fcc Al by r2SCAN+rVV10 => density of states within about 0.2 eV of the Fermi energy 0.339 states/eV per atom, average vF 15.58 10⁵ m/s
cubic Pd3Ag (Pm-3m) by EAM (force field) => atomic volume 15.2 Å³ per atom
alpha-B (R-3m), biaxially strained by -3% in the (0001) plane, cell otherwise fixed by r2SCAN+rVV10 => hole effective mass mh* harmonically averaged over directions 0.239 mₑ, strain energy 26.00 meV/atom, mean in-plane stress (negative in compression) -20.36 GPa; vs lab value: unstrained B (β-rhombohedral, R-3m): hole mass 1.8 m_e
rocksalt LiF by GW (G0W0 from PBEsol) => calculated direct gap Eg,dir 13.56 eV; vs lab value: band gap 13.6 eV (direct, at zone centre)
cubic HgMg3Se4 (P-43m) by PBE0@PBE => calculated direct gap Eg,dir 3.033 eV
zincblende GaSb, biaxially strained by -0.75% in the (110) plane by DFT-PBE => strain energy 1.019 meV/atom, mean in-plane stress (negative in compression) -0.744 GPa
rocksalt NaBr (Fm-3m) by HSE06@PBE => calculated E_gap 5.34 eV; vs lab value: band gap 7.5 eV (rock-salt, approximate)
rocksalt BaSe (Fm-3m), under 3 GPa by DFT (LDA) => conduction-band effective mass 0.36 mₑ
antifluorite Li2Se, under 3 GPa by DFT-PBE => hole effective mass mh* harmonically averaged over directions 0.550 mₑ
AgCs2SbCl6 double perovskite by DFT-PBE => conduction-band effective mass 0.36 mₑ
B1 LaS by PBE+D3 => atomic volume 24.7 Å³ per atom; vs lab value: volume 25.08 Å³/atom (diffraction)
zincblende BN, biaxially strained by +2% in the (001) plane by DFT-PBEsol => calculated E_gap 3.81 eV; vs lab value: unstrained BN (cubic, F-43m): band gap 6.4 eV
antifluorite Mg2Si, biaxially strained by -0.5% in the (110) plane by DFT (LDA) => atomic volume 20.2 Å³ per atom; vs lab value: unstrained Mg2Si (Fm-3m): volume 21.34 Å³/atom (diffraction)
tetragonal Ta2NbC3 (I4/mmm) by DFT-PBEsol => bulk modulus K 336 GPa
trigonal ZnMgSSe (P3m1), under 3 GPa by DFT-PBEsol => relative volume change -4.451 %
LuYO3 (P3m1) by DFT-PBEsol => elastic-constant Debye temperature TD 349.4 K